First-principles data

With DFT (PBEsol), we obtain for a (001)-oriented surface of orthorhombic MgGeO2 in #62 (15.1 Å thick film) an ionisation energy of 5.32 eV.
With DFT (PBEsol), we obtain for a (10-10)-oriented surface of wurtzite CdS in #186 (14.3 Å thick film) an ionisation energy of 5.93 eV. Experiment gives CdS (P63mc) an ionisation energy of 7.21 eV.
Calculations on a sheet of Ge2SSe in Pmc21 (1 layer) with DFT-LDA yield an ionisation energy of 4.89 eV. When Ge2SSe (alloy, Pnma) is measured, the ionisation energy is 5.6 eV (XPS).
With DFT (PBEsol), we obtain for a thin (110)-oriented layer of ZnSe (ca. 8 Å thick, outermost selenium exchanged for tellurium) an ionisation energy of 5.02 eV.
With PBE+D3(BJ), we obtain for a (110)-oriented surface of rocksalt LiCl (14.6 Å thick film) an ionisation energy of 6.79 eV.
Calculations on a (110)-oriented surface of tetragonal ZnCa4O5 in #87 (5.3 Å thick film) with RPBE yield an ionisation energy of 2.59 eV.
With rVV10, we obtain for a two-dimensional (2D) nanosheet of hexagonal BN in #187 (3-layer slab) an ionisation energy of 5.84 eV.
With rev-vdW-DF2, we obtain for a two-dimensional (2D) nanosheet of rhombohedral Bi2S3 in #166 (3-layer slab) an ionisation energy of 6.23 eV.
Calculations on a (111) film of SrF2 (about 10 Å thick) with revPBE+D3(BJ) yield an ionisation energy of 7.58 eV.
With DFT (PBE), we obtain for a (11-20)-oriented surface of hexagonal-diamond Ge in #194 (film thickness: 6.0 Å, termination: H) an ionisation energy of 4.99 eV.
Calculations on a two-dimensional (2D) nanosheet of orthorhombic ordered SnS0.5Se0.5 in #26 (3-layer slab) with HSE06@PBE (remark: doubtful) yield an ionisation energy of 4.74 eV.
With r2SCAN meta-GGA, we obtain for a sheet of Ge4Se3S an ionisation energy of 4.24 eV.
Calculations on a (001) film of NaCl (about 14 Å thick, with Li for the outermost Na) with DFT (PBE) yield an ionisation energy of 7.16 eV.
Calculations on a (010)-oriented surface of orthorhombic TiZnO3 in #33 (7.6 Å thick film) with DFT (PBE) yield an ionisation energy of 7.06 eV.
With r2SCAN meta-GGA, we obtain for a (11-20)-oriented surface of ilmenite-type ZnGeO3 in #148 (5.0 Å thick film) an ionisation energy of 7.37 eV.
Calculations on a sheet of SrPbBr2I2 in C2/m (2 layers) with PBE+D3(BJ) yield an ionisation energy of 6.61 eV.
With r2SCAN+D4, we obtain for a two-dimensional (2D) nanosheet of monoclinic ordered Sb2S1.5Se0.5Te in #6 (2-layer slab) (remark: doubtful) an ionisation energy of 4.98 eV.
With PBE0, we obtain for the (010) surface of In3Ga2P3As2 in Imm2 (6.1 Å film) an ionisation energy of 5.62 eV.
With DFT (PBEsol), we obtain for a (010)-oriented surface of orthorhombic HfSiO4 in #65 (6.6 Å thick film) an ionisation energy of 7.30 eV.
Calculations on the (11-20) surface of SnCdSeTe in R3m (8.5 Å film) with DFT (PBEsol) yield an ionisation energy of 4.53 eV.
Calculations on a (11-20)-oriented surface of trigonal ordered Hg0.5Zn0.5Se0.5Te0.5 in #156 (6.5 Å thick film) with r2SCAN meta-GGA yield an ionisation energy of 5.74 eV.
With LAK, we obtain for a (11-20)-oriented surface of trigonal ordered In0.5Ga0.5P in #156 (4.0 Å thick film) an ionisation energy of 5.94 eV.
Calculations on a (0001)-oriented surface of beta-Si3N4 (5.9 Å thick film) with DFT (PBE) yield an ionisation energy of 6.15 eV.
Calculations on a (100)-oriented surface of orthorhombic AlIn2P2As in #44 (8.3 Å thick film) with r2SCAN meta-GGA yield an ionisation energy of 5.59 eV.